We ran N12-SX on tetragonal PdFeOTe [P4/nmm, #129] and found that its largest single-site spin moment (m_max) is 3.355 Bohr magnetons.
When B2NP [P-4m2] (at 6 GPa) is calculated with PET-OMAD-S (machine-learned potential), the frequency of the lowest Γ-point optical mode (negative values denote imaginary frequencies) is 393.5 cm^-1, the mean phonon thermal conductivity κ_ph at a temperature of 300 K is 135.9 W/m-K, the lattice contribution to the thermal conductivity normal to the c axis at 300 K is 135.6 W/m-K, the lattice thermal conductivity parallel to c (300 K) is 136.6 W/m-K and the mean phonon thermal conductivity κ_ph at 300 K, excluding phonon-isotope scattering is 144.0 W/m-K.
We ran r²SCAN on tetragonal Ca2YGa3 [P4/mmm, #123] (remark: doubtful) and found that its bare c-axis plasma frequency ω_p,c is 4.006 eV.
We ran GGA-PBEsol on rhombohedral Ga2Al3N5 [R3m, #160] and found that its shear sound speed (polycrystalline) is 5.036 km/s and its elastic Debye temperature θ_D is 752.8 K.
We ran MACE-MPA-0 (machine-learned potential) on Li2TlInI4 [P2/m] and found that its shear modulus (VRH average) is 5.42 GPa, its Young's modulus (Voigt–Reuss–Hill average) is 14.65 GPa, its Poisson's ratio (Hill) is 0.350, its polycrystalline longitudinal sound velocity is 2.191 km/s, its shear sound speed (polycrystalline) is 1.052 km/s and its elastic Debye temperature θ_D is 107.1 K.
We ran HSE on Ag2ZnSiS2Te2 [C2] (remark: without LO-TO splitting) and found that its highest-frequency Γ mode without LO–TO splitting is 496 cm^-1.
We ran HSE on rhombohedral cadmium cyanamide (CdCN2) [R-3m, #166] (+0.8% equibiaxial strain in (11-20)) and found that its calculated bandgap energy is 3.57 eV.
We ran r²SCAN on tetragonal CeOsSi3 [I4mm, #107] and found that its electronic DOS in a window of about ±0.2 eV centered on the Fermi energy is 0.674 states/eV per atom.
We ran PET-OMAD-S (machine-learned potential) on trigonal YCuS2 [P3m1, #156] and found that its bulk elastic modulus is 82 GPa.
We ran r²SCAN on rhombohedral Nb2TaVC4 [R-3m, #166] and found that its electronic DOS in a window of about ±0.2 eV centered on the Fermi energy is 0.404 states/eV per atom.
We ran r²SCAN on orthorhombic Hf2AlSi2 [Immm, #71] and found that its electronic DOS in a window of about ±0.2 eV centered on the Fermi energy is 0.388 states/eV per atom, its polarization-averaged intraband plasma energy is 4.444 eV and its directionally averaged resistivity–mean free path product is 15.47 10⁻¹⁶ Ω m².
When Ag2CuSbTe4 [I-42m] is calculated with LDA (remark: doubtful: it includes the strain energy of another functional's geometry), the formation energy is 0.06 eV atom⁻¹.
When tetragonal Y2PdAg [P4/mmm, #123] (+1% equibiaxial strain in (110)) is calculated with LDA, the mean atomic volume is 21.4 Å³ per atom.
We ran r²SCAN on rhombohedral Lu2RuNi3 [R-3m, #166] (-3.6% equibiaxial strain in (10-10)) and found that its electronic DOS in a window of about ±0.2 eV centered on the Fermi energy is 0.859 states/eV per atom, its elastic strain energy is 30.38 meV per atom and its average of the two in-plane principal stresses (tension taken as positive) is -9.722 GPa.
When Cs3SeO4H [P-43m] is calculated with GGA-PBEsol, the hole eff. mass (directional harmonic avg.) is 0.573 m0, the shear modulus (VRH average) is 10.41 GPa, the Young's modulus (Voigt–Reuss–Hill average) is 26.67 GPa, the C11 is 33.80 GPa and the C12 is 13.47 GPa.
When KVCl6 [F-43m] is calculated with GGA-PBEsol, the mean atomic volume is 27.6 Å³ per atom.
When orthorhombic lutetium orthovanadate (LuVO4) [Cmcm, #63] is calculated with GGA-PBEsol, the mean atomic volume is 14.2 Å³ per atom. Experimentally, LuVO4 (I41/amd) has a volume of 12.80 Å³/atom (298 K, diffraction).
When 2H-chromium disulfide is calculated with rVV10, the mean atomic volume is 16.8 Å³ per atom.
We ran HSE on rhombohedral Sn2Si3Ge5 [R3m, #160] (under +2.25% shear between [0001] and [1-100]) and found that its calculated minimum direct band gap is 0.378 eV, its elastic strain energy is 1.730 meV per atom and its stress in shear is 1.007 GPa.
We ran rev-vdW-DF2 on ZnInAlS4 [I-4] (+3% biaxial strain in the (100) plane) and found that its mean atomic volume is 23.0 Å³ per atom.
We ran r²SCAN+SOC on TaAu2Al [P63/mmc] and found that its formation energy is -0.05 eV atom⁻¹.
When tetragonal Cs2MgTiTe4 [I-42m, #121] is calculated with rMS-RPBEl, the formation energy is -0.91 eV atom⁻¹.
When monoclinic magnesium pyrovanadate (Mg2V2O7) [C2/m, #12] is calculated with PBEsol0, the calculated bandgap energy is 4.72 eV.
When Sc4Au3In [R-3m] (+1% biaxial strain in the (10-10) plane) is calculated with r²SCAN (remark: without LO-TO splitting), the highest-frequency Γ mode without LO–TO splitting is 221 cm^-1.